crystal	space group	case	lab value	theory	remark	result
zinc silicon nitride	P3m1, trigonal	-	-	GGA-PBE	-	hole conductivity effective mass (directional harmonic mean) 0.607 mₑ; polycrystalline shear modulus in the Voigt-Reuss-Hill approximation 91.85 GPa; Hill-averaged Young's modulus 233.1 GPa; C11 301.6 GPa; C12 114.0 GPa
NbVSiGe	Pmm2, orthorhombic	at 10 GPa	-	GGA-PBEsol	-	calculated density 7.226 g cm⁻³; average nearest-neighbour interatomic distance 2.540 Å; average nearest-neighbor distance at the 12-coordinate Nb site 2.744 Å
Pb2FeNbO6	P4/mmm, tetragonal	-	-	GGA-PBEsol	-	net magnetic moment μ 0.35 μ_B/atom
CrVO3F	Cmcm, orthorhombic	-	-	PBE+U	-	cell volume per atom 10.8 A^3/atom
CuHfTiBi3	Pmm2, orthorhombic	-	-	GGA-PBEsol	-	cell volume per atom 21.9 A^3/atom
La3Co5HfO14	P1, triclinic	-	-	PBE+U	-	largest atomic spin magnetic moment 3.010 μB
Pr2Fe4Ge5	Ibam, orthorhombic	-	-	GGA-PBE	-	unit cell dimension a 8.108 Å; lattice constant b 17.29 Å; lattice parameter c 5.497 Å
ordered PbCd1.5Zn0.5Se3	P4/mmm, tetragonal	at 1.5 GPa	-	GGA-PBEsol	-	near-Fermi-level density of states (DOS, window half-width ≈ 0.4 eV) 0.189 states/eV per atom
bismuth antimonate	Cmmm, orthorhombic	+0.8% biaxial strain in the (001) plane	unstrained BiSbO4 (C2/c): volume 12.86 Å³/atom (293 K, diffraction)	GGA-PBEsol	-	cell volume per atom 14.4 A^3/atom
Nb2W2Mo3	R3m, rhombohedral	at 5 GPa	-	r2SCAN+rVV10	-	near-Fermi-level density of states (DOS, window half-width ≈ 0.2 eV) 0.747 states/eV per atom
titanium dioxide	Fd-3m, cubic	at 1.5 GPa	TiO2 (anatase, I41/amd) at ambient pressure: band gap 3.2 eV	HSE06 hybrid DFT	-	theoretical energy band gap 4.70 eV
ordered Ba0.5Sr0.5TiO3	Imm2, orthorhombic	-1.2% uniaxial strain along [100]	-	rigid-ion Morse (force field)	doubtful	cell volume per atom 12.4 A^3/atom
Co4IrSi10	C2/m, monoclinic	-	-	GGA-PBE	-	calculated density 5.880 g cm⁻³; average nearest-neighbour interatomic distance 2.322 Å; unit cell dimension a 12.67 Å; lattice constant b 3.816 Å; lattice parameter c 9.387 Å; lattice parameter β (conventional cell) 118.1 °
K2FeGaF7	Imma, orthorhombic	-	-	r2SCAN meta-GGA	-	largest atomic spin magnetic moment 3.710 μB
La2Ni7	R-3m	-	La2Ni7 (Ce2Ni7 type, P63/mmc): density 8.36 g/cm³ (X-ray density, X-ray powder diffraction)	GGA-PBEsol	-	unit cell dimension a 4.951 Å; lattice parameter c 36.34 Å; calculated density 8.893 g cm⁻³; average nearest-neighbour interatomic distance 2.528 Å; distance from nickel to the closest atom in its first coordination shell 2.424 Å; maximum first-shell bond length around nickel 2.831 Å
Ca2Br3Cl	Pm	+2.4% uniaxial strain along [001]	-	r2SCAN meta-GGA	-	hole conductivity effective mass (directional harmonic mean) 1.755 mₑ; E(ε) − E(0) 1.074 meV atom⁻¹; uniaxial normal stress (compression negative) 0.478 GPa
ordered Sn0.5Si0.5O2	Cmmm, orthorhombic	-	-	GGA-PBEsol	-	cell volume per atom 10.0 A^3/atom
ordered Ga0.2Al0.8As	R3m, rhombohedral	+2.4% uniaxial strain along [0001]	-	PET-OMat-S (machine-learned potential)	-	cell volume per atom 24.0 A^3/atom
Na4SiGeO6	Cm	-	-	GGA-PBE	-	unit cell dimension a 6.250 Å; lattice constant b 10.81 Å; lattice parameter c 4.951 Å; calculated density 2.865 g cm⁻³; average nearest-neighbour interatomic distance 1.899 Å; lattice parameter β (conventional cell) 90.11 °
B-type scandium oxide	-	+3% uniaxial strain along [001]	unstrained Sc2O3 (Ia-3): volume 11.89 Å³/atom (296 K, diffraction)	MACE-MPA-0 (machine-learned potential)	-	cell volume per atom 11.6 A^3/atom
Hf6CN5	P-3m1, trigonal	-1% uniaxial strain along [1-100]	-	r2SCAN meta-GGA	-	unit cell dimension a 3.187 Å; lattice parameter c 15.71 Å; calculated density 13.76 g cm⁻³; average nearest-neighbour interatomic distance 2.247 Å; distance from hafnium to the closest atom in its first coordination shell 2.239 Å; maximum first-shell bond length around hafnium 2.311 Å
V3Cu3C	Fd-3m, cubic	-	-	GGA-PBE	-	unit cell dimension a 11.00 Å
La2ScAl3O9	P-3m1	-	-	r2SCAN meta-GGA	-	cell volume per atom 10.4 A^3/atom
manganese sulfide	R-3m, rhombohedral	+3% biaxial strain in the (10-10) plane	-	revPBE	-	net magnetic moment μ 0.00 μ_B/atom
ordered Ba0.5Ca0.5Zr0.5Ti0.5O3	F-43m, cubic	-	-	GGA-PBEsol	-	electron effective mass 0.57 mₑ
Heusler FeCo2In	Fm-3m, cubic	at 6 GPa	-	GGA-PBEsol	-	theoretical energy band gap 0.00 eV
In2AuSn	P3m1	-	-	GGA-PBE	-	cell volume per atom 25.9 A^3/atom
B2 CuZr	-	-1% uniaxial strain along [110]	-	r2SCAN meta-GGA	-	near-Fermi-level density of states (DOS, window half-width ≈ 0.2 eV) 1.381 states/eV per atom; average band velocity magnitude at E_F 2.919 10⁵ m/s; E(ε) − E(0) 0.259 meV atom⁻¹; uniaxial normal stress (compression negative) -0.574 GPa
ordered W0.8Mo0.2	R-3m, rhombohedral	-1% biaxial strain in the (0001) plane	-	EAM (force field)	without LO-TO splitting	highest Γ-point phonon frequency 244 cm^-1
ZrLiPb2	P4/nmm, tetragonal	-	-	vdW-DF-cx	-	cell volume per atom 22.6 A^3/atom
In2GaAlP4	Pm	-	-	revTPSS	doubtful: it includes the strain energy of another functional's geometry	heat of formation -0.30 eV per atom
YScSi2O7	C2, monoclinic	-	-	GGA-PBE	-	electron effective mass 2.10 mₑ